Calculations on B₅N₃As₂ (Cm, no. 8) with MACE-MPA-0 (machine-learned potential) (remark: doubtful: it relaxed to a cell whose proportions differ from the given one's by over 8%) yield an average volume per atom of 9 Å3/atom. Calculations on Zr₄Pt₄CN (C2/m, no. 12) with DFT-PBEsol yield an average volume per atom of 17 Å3/atom. Measurements on CdGeP2 (I-42d) find a volume of 22.15 Å³/atom (diffraction). Calculations on chalcopyrite CdGeP₂ (I-42d order) with PET-OMAD-S (machine-learned potential) yield an average volume per atom of 22 Å3/atom. In experiments on TaYO4 (P2/c) at ambient pressure, the volume is 12.21 Å³/atom (diffraction). With MACE-MPA-0 (machine-learned potential), we obtain for TaYO₄ (I4₁/a, no. 88) (at 20 GPa) an average volume per atom of 11 Å3/atom. With DFT-PBEsol, we obtain for Al₅P₂As₂Sb (C2, no. 5) an average volume per atom of 23 Å3/atom. Calculations on LaMgBi2 (I4/mmm) with hybrid DFT (HSE06) yield an average volume per atom of 30 Å3/atom. Calculations on InSiTe₃ (P3̄1m, no. 162) (-0.5% biaxial strain in the (0001) plane) with r2SCAN+D3(BJ) yield an average volume per atom of 31 Å3/atom. Calculations on TiAlCr2N4 (Pmm2) (at 4.5 GPa) with PET-OMat-S (machine-learned potential) yield an average volume per atom of 9 Å3/atom.